Simulation summary

crystal  symmetry  case  method  remark  result  lab value
HfSnO4  Cmmm  -  GW (G0W0 from PBE)  -  calculated band-gap energy 4.18 eV  -
SnTe  Pnma  -  rev-vdW-DF2  -  E_f -0.28 eV/atom  SnTe (Fm-3m): formation enthalpy -60.67 kJ/mol, or -0.3144 eV/atom (298 K, mass spectrometry of the vapour)
Ge2Bi2Te5  Cm  -  PET-OMat-S (machine-learned potential)  -  min. optical phonon freq. at Γ (imag. as negative) -70.13 cm-1  -
SnS2  I-42d  biaxially strained by +1.2% in the (001) plane  DFT (PBE)  -  volume per atom 31.3 Å³ per atom  -
Nb2CrCo3  P63/mmc  -  WC  -  DOS near E_F (about ±0.4 eV) 1.231 states/eV per atom  -
Ag2CuAl  P3m1  at 2.5 GPa  SCAN  -  DOS near E_F (about ±0.2 eV) 0.199 states/eV per atom; ⟨v_F⟩ 10.31 10⁵ m/s  -
MgZn3O4  Pmm2  -0.8% uniaxial strain parallel to [100]  DFT (PBEsol)  -  effective mass of electrons 0.21 m_e  -
LiNbO3  P21/c  +3% uniaxial strain along [010], other dimensions held  DFT (PBEsol)  -  average nearest-neighbor distance ⟨d_NN⟩ 1.913 Å; minimum first-shell coordination distance d_min of Li 1.929 Å; longest Li–X distance (X = first-shell neighbor) 2.300 Å  -
Ho3Mn4Ga4  I-43m  -  DFT (PBE)  -  volume per atom 19.1 Å³ per atom  -
Ga2PAs  Cm  biaxially strained by -3% in the (100) plane  MACE-MPA-0 (machine-learned potential)  -  volume per atom 21.3 Å³ per atom  -
β-Ge3N4  P63/m  -  PBE0@PBE  -  calculated minimum direct band gap 4.160 eV  -
WSe2  -  atomically thin sheet  PBE0@PBE  -  calculated minimum direct band gap 2.900 eV  -
Ga6PAs3Sb2  Pmm2  at the lattice parameters of In6PAs3Sb2  DFT (LDA)  -  average nearest-neighbor distance ⟨d_NN⟩ 2.647 Å; mean distance d_avg of the 4 nearest atoms from the Ga site 2.664 Å  -
Ga4AsSb3  Cm  -  DFT (r2SCAN)  -  E_f -0.27 eV/atom  -
GeSi2N4  Pm  -  DFT (PBEsol)  -  effective mass of electrons 0.49 m_e  -
KTiOTe  Pmm2  -  DFT (PBEsol)  -  DOS near E_F (about ±0.2 eV) 0.624 states/eV per atom; ⟨v_F⟩ 1.878 10⁵ m/s; spin polarisation in the vicinity of the Fermi level 82.85 %; highest spin moment of any atom 0.781 μ_B  -
CuZn3Sn2  Pmm2  biaxially strained by +1% in the (100) plane  DFT (PBEsol)  -  calculated band-gap energy 0.00 eV  -
Sn2InTaO6  P4/mmm  -  SevenNet-l3i5 (machine-learned potential)  -  min. optical phonon freq. at Γ (imag. as negative) -209.8 cm-1  -
CsPbI2Br  P4/mmm  at 1 GPa  HSE06@PBE  -  calculated band-gap energy 1.40 eV  -
HgS  P3_121  -  DFT (PBEsol)  -  volume per atom 20.6 Å³ per atom  volume 23.55 Å³/atom (diffraction)
hexagonal Ni2In  P6_3/mmc  -  DFT (r2SCAN)  -  crystallographic density D_x 9.418 g/cm^3; average nearest-neighbor distance ⟨d_NN⟩ 2.508 Å; unit-cell parameter a 4.268 Å; unit-cell edge length c 5.190 Å; mean distance d_avg of the 11 nearest atoms from the In site 2.663 Å  a = 4.265, c = 5.163 Å (diffraction)
ZrTa2  I4/mmm  -1.5% uniaxial strain along [001]  EAM (force field)  -  volume per atom 19.3 Å³ per atom  -
L12 Ni3Pd  Pm-3m  spin-polarized, FM  DFT (r2SCAN)  doubtful  ⟨v_F⟩ 2.666 10⁵ m/s  -
GeBi2Se2Te2  -  atomically thin sheet, in-plane uniaxial ε = +2%, ⊥ shortest lattice translation, other dimensions kept constant  DFT (PBE)  doubtful  electron work function 4.55 eV  -